DFT results

Experimentally, YTiO3 (Pnma) has a saturation moment per atom of 0.166 μB (single crystal). With r²SCAN0, we obtain for GdFeO3-type YTiO₃ a net magnetization of 0.20 μ_B/atom.
With DFT-HSE06, we obtain for Cs₂CO₃ (#14) a calculated smallest direct gap of 4.88 eV.
Measurements on CdSb (Pbca) find a formation enthalpy of -14.4 kJ/mol (298 K). With SCAN, we obtain for CdSb (Pbca) a ΔH_f of -0.06 eV/atom.
With DFT-PBE, we obtain for Co3Al2Si3O12 (Ia-3d) a ΔH_f of -2.12 eV/atom.
As measured, GeSe (Pnma) has a smallest direct gap of 1.15 eV (single crystal, room-temperature absorption). Calculations on α-GeSe (#62) with r²SCAN0 yield a calculated smallest direct gap of 2.18 eV.
Experimentally, HoB2 (P6/mmm) has a = 3.279, c = 3.811 Å (AlB2 type, X-ray powder diffraction). With HSEsol, we obtain for HoB2 (P6/mmm) a unit-cell edge length a of 3.257 angstrom and a c lattice constant of 3.789 angstrom.
In experiments on Tl2TeBr6 (P4/mnc), the volume is 33.10 Å³/atom (diffraction). With DFT-r2SCAN, we obtain for Tl₂TeBr₆ (#128) an atomic volume of 33.9 Å³ per atom.
In the lab, K2Ti6O13 (C2/m) shows a band gap of 3.5 eV (powder). Calculations on jeppeite (K₂Ti₆O₁₃) (#12) (based on the r2SCAN crystal structure) with DFT-HSE06 yield a calculated smallest direct gap of 4.56 eV.
Calculations on Sr₂Bi₂O₅ (#62) with HSE06, corrected for spin-orbit coupling yield a ΔH_f of -1.88 eV/atom.
As measured, GeTe (R3m) has a formation enthalpy of -49.6 kJ/mol (at 298 K). Calculations on rhombohedral GeTe with vdW-DF2 yield a ΔH_f of -0.16 eV/atom.
With DFT-PBEsol, we obtain for Th3P4-type La₃S₄ a net magnetization of 0.00 μ_B/atom.
With PBE+U, we obtain for Pb4V2O4(Se2O5)(SeO3)4 (Fdd2) a ΔH_f of -1.52 eV/atom.